First-principles data

crystal, symmetry, case, functional, remark, result, expt.
monoclinic In3AlP2As2, Cm, -, DFT (PBEsol), -, cell volume per atom 25.2 Å^3/atom, -
monoclinic SrSnS2, P2_1/c, -, DFT (PBE), doubtful, electron band mass 0.32 m0, -
MgCdSn2O6, R3, +1% biaxial strain in the (0001) plane, DFT (PBEsol), -, directional harmonic mean hole mass ⟨1/m_h*⟩⁻¹ 2.241 m0; strain energy 2.296 meV atom⁻¹; ⟨σ_∥⟩ (tension positive) 3.245 GPa, -
cubic perovskite BaRuO3, Pm-3m, -, DFT (PBE), -, cell volume per atom 13.3 Å^3/atom, BaRuO3 (R-3m): volume 13.78 Å³/atom (diffraction)
rhombohedral ordered Sn0.125Si0.875C, R3m, shear strain of +2.4% between the [0001] and [1-100] directions, revTPSS, -, calculated energy gap 0.39 eV, -
hexagonal YRu3Si2, P6/mmm, (10-10) in-plane biaxial strain of -1.5%, PET-MAD-S 1.6 (machine-learned potential), -, strain energy 7.645 meV atom⁻¹; ⟨σ_∥⟩ (tension positive) -5.220 GPa, -
Zn3SeTe2, P3m1, -2% biaxial strain in the (0001) plane, Stillinger-Weber (force field), -, cell volume per atom 25.9 Å^3/atom, -
AsSbSeTe2, -, two-dimensional crystal, hybrid DFT (HSE06), -, ionisation energy 4.89 eV, -
monoclinic RuPd2NiSi4, Pm, -, PET-OMat-S (machine-learned potential), -, formation enthalpy -0.54 eV per atom, -
Mn2AsPS6, -, "sheet, +6% biaxial strain in its plane", DFT (LDA), -, magnetic moment 0.80 μB per atom, -
orthorhombic TaVO5, Pmn2_1, -, PBEsol+U, doubtful, electron band mass 1.26 m0, -
tetragonal NbP, I4_1md, -, DFT (r2SCAN), -, cell volume per atom 16.0 Å^3/atom, -
wurtzite HgTe, -, -, DFT (PBE), -, cell volume per atom 35.5 Å^3/atom, HgTe (F-43m): volume 34.01 Å³/atom (diffraction)
monoclinic ordered Hf0.25Ti0.75N, C2/m, "+2.4% biaxial strain in (100), no Poisson relaxation", DFT (PBEsol), -, calculated energy gap 0.00 eV, -
hexagonal Ca3Ag3AsP2, P-62c, -, DFT (PBEsol), -, Hill shear modulus 45.51 GPa; aggregate Young's modulus Y (VRH) 113.6 GPa; ω_max(Γ) of the simulation cell 262.2 1/cm; energy measured from that of the P-62m ordering with an unlike-pair fraction of 67% 5.480 meV atom⁻¹; VRH Poisson's ratio 0.248; longitudinal wave speed c_L in a polycrystal 4.986 km/s, -
Zr2O3Te, Pmm2, -, DFT (PBE), -, cell volume per atom 20.4 Å^3/atom, -